When manganous oxide in #8 (at 8 GPa) is calculated with N12, the maximum site-projected spin moment is 3.983 μB. In experiments on MnO (rocksalt with rhombohedral distortion below the Neel temperature, Fm-3m) at ambient pressure, the ordered moment is 4.892 μB (for Mn).
We ran vdW-DF-C09 on Cl6GaInMn in #149 (spins alternating (0001) planes) and found that its maximum site-projected spin moment is 4.440 μB.
We ran AM05 on RuIr3Co4 in C2/m (spins 120° spiral) and found that its maximum site-projected spin moment is 0.525 μB.
When GeLi2MnSe4 in #121 (spins up-up-down) is calculated with PBEsol+U, the maximum site-projected spin moment is 4.579 μB and the energy difference ΔE with respect to the FM-initialised solution is -1.955 meV per Mn atom.
We ran HSE06 on Ca2RuAu3O6 in C2/m and found that its maximum site-projected spin moment is 2.167 μB.
When CuF6Mo in #147 is calculated with N12, the maximum site-projected spin moment is 2.303 μB.
We ran BEEF-vdW on F2MnS6 in #12 (spins alternating (110) planes) and found that its maximum site-projected spin moment is 4.508 μB.
We ran r2SCAN on stibivanite (O5Sb2V) in #15 (spins ferromagnetic) and found that its maximum site-projected spin moment is 1.039 μB.
We ran r2SCAN on MgMnF6 in R-3 (at 10 GPa) and found that its maximum site-projected spin moment is 2.748 μB.
When Bi2MnS4 in #12 (spins ferromagnetic) is calculated with TASK, the maximum site-projected spin moment is 4.551 μB.
When hexagonal gadolinium oxysulphide (+1.5% biaxial strain in the (11-20) plane) is calculated with PBEsol, the maximum site-projected spin moment is 6.779 μB, the total energy per atom referenced to zero strain is 4.477 meV per atom and the mean in-plane stress σ∥ (positive = tensile) is 3.048 GPa. When unstrained Gd2O2S (P-3m1) is measured, the ordered moment is 6.78 μB (powder, for Gd, 1.8 K, magnetisation plateau above 12 T).
When F6MnSr2 in #64 (on the lattice of Sr2CuF6) is calculated with PBEsol, the maximum site-projected spin moment is 4.441 μB.
When Fe2O10TiY4 in #139 is calculated with r2SCAN, the maximum site-projected spin moment is 3.700 μB.
When F6GeK2Mn in #148 (spins up-up-down) is calculated with HSE06, the maximum site-projected spin moment is 4.624 μB.
We ran BLYP on MgO4V2 in #141 and found that its maximum site-projected spin moment is 1.565 μB. In the lab, it shows an ordered moment of 0.7 μB (for V, neutron diffraction).
When VHf2Pt2S10 in P-3m1 is calculated with LDA, the maximum site-projected spin moment is 1.024 μB.
When Co2Cu4Al in C2/m is calculated with PBEsol (remark: doubtful), the maximum site-projected spin moment is 0.876 μB.
When Br5IMg2Mn in #8 (spins alternating (110) planes) is calculated with vdW-DF2, the maximum site-projected spin moment is 4.452 μB.
When BaMn2F6 in P-31m (spins up-up-down) is calculated with B3PW91, the maximum site-projected spin moment is 4.630 μB and the energy difference ΔE with respect to the FM-initialised solution is -0.071 meV per Mn atom.
When Ba2CoO2S2Zn in #156 (on the lattice of Sr2CoZnO2S2) is calculated with optB88-vdW, the maximum site-projected spin moment is 2.385 μB.
We ran BLYP on Cl2CrF4La in #139 (spins ferromagnetic) and found that its maximum site-projected spin moment is 2.787 μB.
We ran LDA on Na2FeSnS4 in Fmm2 and found that its maximum site-projected spin moment is 3.029 μB.
We ran mBEEF on F6MgMo in #163 and found that its maximum site-projected spin moment is 1.748 μB.
When MnO8Sn2Ta in #71 is calculated with r2SCAN, the maximum site-projected spin moment is 3.475 μB and the configurational energy (Cmmm ordering taken as zero) is 10.65 meV per atom.